We ran DFT (PBEsol) on GeSi₃C (Cm) (+3% biaxial strain in the (001) plane, other dimensions held) and found that its calculated band gap is 0.00 eV. When Sr₂CaGa₃Si₃H₃ (R3) is calculated with HSE03, the calculated band gap is 0.64 eV. We ran revTPSS on ordered PbZr₀.₅Ti₀.₅O₃ (P4/mmm) and found that its calculated band gap is 1.72 eV. We ran HSE06 hybrid DFT on an ultrathin sheet of Bi₂InSbTe₆ (remark: doubtful: the step to a band edge, which was taken from another method's bands, may not hold here) and found that its calculated band gap is 1.04 eV. When Na₂PtH₆ (Fm-3m) (+1% biaxial strain in the (001) plane) is calculated with GW (G0W0 from PBE), the calculated band gap is 5.76 eV. When TaWMo (P3m1) is calculated with PW91, the calculated band gap is 0.00 eV. We ran HSE06@PBE on ordered Al₀.₅Ga₀.₅B₂N₃ (Pm) and found that its calculated band gap is 4.21 eV. We ran r2SCAN meta-GGA on Cs₂PbGeCl₆ (Fm-3m) and found that its calculated band gap is 1.71 eV. When SnSi4C5 (P3m1) (+3.38% shear strain between [1-100] and [11-20]) is calculated with GW (G0W0 from PBE), the calculated band gap is 1.26 eV. When ordered Mg₀.₂Hg₀.₈S (I-4) (-3% uniaxial strain along [110]) is calculated with HSE06 hybrid DFT, the calculated band gap is 1.09 eV. We ran GW (G0W0 from PBE) on cubic CaZrO3 (Pm-3m) (at 3 GPa) and found that its calculated band gap is 5.08 eV. We ran PBE0 on GaAlAsBi (I2₁2₁2₁) (-2% biaxial strain in the (001) plane) and found that its calculated band gap is 1.33 eV. When ordered Si₀.₅Ge₀.₅ (Pmm2) is calculated with PBE0@PBE, the calculated band gap is 1.58 eV. As measured, Si0.5Ge0.5 (alloy, amorphous) has an optical gap of 1.45 eV (film, hydrogenated a-Si,Ge:H, about 50 at.% Ge, glow discharge, Tauc plot). We ran DFT (PBEsol) on PbAl2HfO6 (P4/mmm) and found that its calculated band gap is 2.10 eV. We ran HSE06@PBE on NaReO4 (I41/a) (+3.6% biaxial strain in the (001) plane, other dimensions held) and found that its calculated band gap is 5.34 eV. When tin(II) oxide (SnO) (Cmc2₁) is calculated with rev-vdW-DF2, the calculated band gap is 1.34 eV. When SnO (P4/nmm) is measured, the band gap is 0.7 eV.